[r²SCAN] CuPt8Fe2 in C2/m: saturation magnetization = 0.66 T, spin polarisation at the Fermi level = -25 %
[r2SCAN+U] VZnF6 in P-1: saturation magnetization = 0.12 T
[r²SCAN] Ru5WV6 in Cmmm: saturation magnetization = 0.21 T, spin polarisation at the Fermi level = 66 %
[r²SCAN] PtCoFe in P63/mmc: saturation magnetization = 1.56 T, spin polarisation at the Fermi level = 3 %
[r²SCAN] V3CoIr6 in P21/m: saturation magnetization = 0.022 T, spin polarisation at the Fermi level = -19 %
[r²SCAN] Co6TiAs4 in P-6m2: saturation magnetization = 0.41 T, spin polarisation at the Fermi level = 2 %
[r²SCAN] UAsS in P4/nmm: saturation magnetization = 0.49 T, spin polarisation at the Fermi level = 72 %; vs lab value: saturation moment per atom 0.39 μB (4.2 K, spontaneous moment from easy-axis magnetisation)
[r²SCAN] Pu2EuH8 in Immm: saturation magnetization = 1.71 T, spin polarisation at the Fermi level = 100 %
[r²SCAN] Mn12Sr2P7 in P-6: saturation magnetization = 0.080 T, spin polarisation at the Fermi level = 16 %
[r2SCAN+rVV10] Np2ScNa3Se6 in C2/m: saturation magnetization = 0.31 T
[r2SCAN+rVV10] UICl2 in Cmcm: saturation magnetization = 0.31 T
[r2SCAN+U] Mn3Li2SbO8 in C2/m: saturation magnetization = 0.30 T